When a (110)-oriented surface of Co3CuAl4 (P4/mmm) (4.0 Å thick film) is calculated with r2SCAN meta-GGA, the average nearest-neighbour interatomic distance is 2.441 Å, the extent of the slab's atomic coordinates along the surface normal is 2.094 Å and the minimum nearest-neighbour distance is 2.420 Å.

We ran DFT (PBEsol) on Zn substituting for Li (Zn_Li) (site 2 of 3) in Li7TaO6 (R3) (1 in every 14 substituted) and found that its net magnetic moment of the simulation cell (spin only) is 1 μ_B and its largest local spin magnetic moment μ_spin is 0.099 μ_B.

When TaNbMoP3 (Amm2) is calculated with r2SCAN meta-GGA, the a-axis lattice constant is 3.268 Å, the b is 3.289 Å, the c-axis lattice parameter is 17.18 Å, the ρ_calc is 8.321 g/cm³, the average nearest-neighbour interatomic distance is 2.501 Å and the minimum nearest-neighbour distance is 2.482 Å.

We ran GW (G₀W₀@r2SCAN) on HgAlSCl (P3m1) and found that its calculated lowest direct band-gap energy E_dir is 3.713 eV.

When an isolated sheet of gamma-H4NI (1 ML) is calculated with HSE06+D3, the calculated band gap E_g is 5.38 eV.

When GeSSe (P21/c) is calculated with r2SCAN+D3(BJ), the volume per atom is 26.1 Å^3/atom.

When the (100) surface of Hf2Ni2AlSb (I-42d) (10.5 Å film) is calculated with HISS+SOC, the calculated lowest direct band-gap energy E_dir is 0.257 eV.

When Mg substituting for Mn (site 1 of 2) in CoMn2TiO6 (R3) (1 in 8) is calculated with N12, the calculated electronic gap between occupied and empty levels is 0.000 eV.

We ran DFT (PBEsol) on the (010) surface of LaSeO3F (P21/m) (14.7 Å film) (remark: doubtful: the cells may differ in a second way, such as a distortion that only some of them made, so their differences needn't come from the stated change) and found that its calculated band gap E_g is 4.00 eV.

When VFePt2 (Pmmn) is calculated with DFT (PBEsol) (remark: doubtful), the formation enthalpy is -0.47 eV per atom.

When a (100)-oriented surface of SrAl2Te4 (P4/nbm) (12.3 Å thick film) is calculated with r2SCAN+rVV10, the electron affinity is 3.61 eV.

When a (11-20)-oriented surface of Ti2PtCuAl2 (P-6m2) (4.3 Å thick film) is calculated with HSE06 hybrid DFT, the work function Φ is 4.63 eV.

When a (110)-oriented surface of TaRh2Al (P4/mmm) (10.2 Å thick film) is calculated with r2SCAN meta-GGA, the work function Φ is 4.68 eV.

We ran optB88-vdW on BaSr4Ca8 (C2/m) and found that its DOS within ~0.4 eV of E_F is 1.346 states/eV per atom.

When a (100)-oriented surface of Sc3SeS2 (Immm) (3.7 Å thick film) is calculated with r2SCAN+SOC, the work function Φ is 3.04 eV.

We ran DFT (PBEsol) on a (100)-oriented surface of Pb4SnSSe4 (I4/m) (9.5 Å thick film) and found that its γ_surf is 0.35 J m⁻².

When a neutral H interstitial defect (H_i) in ZrTa2Ir9 (P4/mmm) (24-atom host supercell, chemical potentials taken from the elemental phases) is calculated with r2SCAN meta-GGA, the formation energy is 0.39 eV.

When Re substituting for S (site 1 of 3) in Cu2C3S3 (P-1) (1 in 12) is calculated with HISS, the DOS within ~0.4 eV of E_F is 0.191 states/eV per atom.

When a (010)-oriented surface of Cs2BaSn2S4 (C2/m) (4.1 Å thick film) is calculated with DFT (PBEsol), the γ_surf is 0.25 J m⁻².

When Zn substituting for Ga (Zn_Ga) (site 2 of 2) in In3Ga2Al3N8 (Cmm2) (1 in every 4 substituted) is calculated with EV93 (remark: doubtful), the net magnetic moment of the simulation cell (spin only) is 0.327 μ_B and the largest local spin magnetic moment μ_spin is 0.093 μ_B.

We ran rev-vdW-DF2 on Ta2S (P4/nmm) and found that its volume per atom is 16.9 Å^3/atom. Experiment gives Ta2S (Pbcm) a volume of 17.35 Å³/atom (diffraction).

We ran r2SCAN meta-GGA on a (001)-oriented surface of TiPd2 (I4/mmm) (4.3 Å thick film) and found that its work function Φ is 4.75 eV.

We ran HSE06 hybrid DFT on Ta5Pd (P-1) and found that its DOS within ~0.4 eV of E_F is 0.568 states/eV per atom.

We ran mBEEF on Pb substituting for Al (3-fold site) in Hf2Al2Si2C5 (R3m) (1 in 8) (remark: doubtful: it includes the strain energy of another functional's geometry) and found that its substitutional energy is 5.68 eV.